Computed values

Task: estimate the PBEsol result for BeCN2 in I-4m2 (+1% uniaxial strain along [001]).
Answer: energy relative to the unstrained cell 0.949 meV/atom and uniaxial stress, positive in tension 4.059 GPa

Q: What does r²SCAN give for MgGeP2O8 in C2/m (+2% uniaxial strain along [001], other dimensions held)?
A: The energy relative to the unstrained cell is 1.631 meV/atom and the uniaxial stress, positive in tension is 2.452 GPa.

Q: What does PBEsol give for spinel CdAl2O4 (+4.5% shear strain between [110] and [001])?
A: The lowest optical phonon at the zone centre (negative if imaginary) is 136.0 cm⁻¹, the mean electronic relative permittivity is 3.782 and the long-wavelength refractive index (mean over directions) is 1.945.

Task: estimate the PET-MAD-S 1.6+D3(BJ) (machine-learned potential) result for In5NP2As2 in R3m (at 3 GPa).
Answer: volume 23 Å³/atom

Q: What does r²SCAN give for LiNbO3-type ZnTiO3 (+1.6% uniaxial strain along [1-100])?
A: The mean transverse strain is -0.530 %.

Q: What does r²SCAN+rVV10 give for PdNiBi in P-62m?
A: The calculated band gap is 0.0 eV.

Task: estimate the LDA result for GaAl2P3 in I-4m2.
Answer: volume 20 Å³/atom

Task: estimate the PET-MAD-S 1.6 (machine-learned potential) result for Ba3SrZnCd in Amm2.
Answer: formation energy -0.2 eV/atom

Task: estimate the PBEsol+DMFT result for LaAuNiZn in R3m.
Answer: largest lasting moment of a d shell in the paramagnet 0.056 μB, largest instantaneous moment of a d shell 0.952 μB and mass enhancement of the quasiparticles 1.123

Q: What does SOGGA give for MgPtIn in F-43m?
A: The bulk modulus is 96 GPa.

Task: estimate the BEEF-vdW result for CuGeNS in P63mc.
Answer: formation energy 0.6 eV/atom

Task: estimate the TM result for CoNiHg2 in P4/mmm (remark: not the ground state).
Answer: formation energy 0.3 eV/atom

Q: What does vdW-DF-C09 give for LiLaS2 in R3m?
A: The lowest optical phonon at the zone centre (negative if imaginary) is 114.4 cm⁻¹.

Task: estimate the r²SCAN result for BaMnSnSb in Cmcm (remark: without LO-TO splitting).
Answer: highest zone-center phonon frequency 180 cm-1

Q: What does r²SCAN give for CaPtAu2 in P4/mmm?
A: The lowest optical phonon at the zone centre (negative if imaginary) is 91.25 cm⁻¹.

Q: What does OFR2 give for Ta2WN3 in Amm2?
A: The density of states within about 0.2 eV of the Fermi level is 0.357 states/eV per atom.

Task: estimate the PBEsol+D3(BJ) result for As4Se5 in P21/m (remark: doubtful: it includes the strain energy of another functional's geometry).
Answer: formation energy 0.0 eV/atom

Task: estimate the PBEsol result for PdGa2 in Fm-3m.
Answer: formation energy -0.4 eV/atom

Q: What does PBEsol give for ZnScGaSe2STe in P1?
A: The static dielectric constant is 11.

Task: estimate the PBEsol result for MnCo4Ga3 in R-3m (-3.6% biaxial strain in the (0001) plane).
Answer: volume 11 Å³/atom

Task: estimate the WC result for Mg2PbSnSe4 in P2/m.
Answer: calculated band gap 0.5 eV

Q: What does PET-MAD-S 1.6 (machine-learned potential) give for Ca3Hf2ZrN6 in C2/m?
A: The transverse speed of sound in a polycrystal is 4.422 km/s and the elastic Debye temperature is 617.4 K.

Task: estimate the PBEsol0 result for LiO in P-62m (+2% uniaxial strain along [1-100]).
Answer: calculated band gap 4.8 eV
Measurements on unstrained LiO (P63/mmc) find an optical gap of 3.0 eV (powder, 295 K, UV/Vis diffuse reflectance).

Q: What does HSE06 give for ZrNiSi in P63mc?
A: The calculated band gap is 0.0 eV.

Task: estimate the HSEsol result for 1T-ZrTe2 in P-3m1.
Answer: density of states within about 0.2 eV of the Fermi level 0.152 states/eV per atom and mean Fermi velocity 3.893 10⁵ m/s

Task: estimate the PBEsol result for Li2CdSnS3Se in Cm.
Answer: calculated band gap 1.6 eV

Task: estimate the r²SCAN result for Ga2Al2P3Sb in C2 (at 1.5 GPa) (remark: without LO-TO splitting).
Answer: highest zone-center phonon frequency 446 cm-1

Q: What does r²SCAN give for AuGeBi in P3m1?
A: The volume is 24 Å³/atom.

Task: estimate the r²SCAN result for NaHgSe in C2/m.
Answer: static dielectric constant 10

Task: estimate the LDA result for ordered HgSe0.8Te0.2 in R3m (-2.4% uniaxial strain along [0001]).
Answer: energy relative to the unstrained cell 2.510 meV/atom and uniaxial stress, positive in tension -1.103 GPa

Task: estimate the vdW-DF3-opt1 result for CuHg2InTe4 in Cm.
Answer: formation energy -0.1 eV/atom

Q: What does PBEsol give for InAl2P2As in I-4m2 (remark: without LO-TO splitting)?
A: The highest zone-center phonon frequency is 419 cm-1.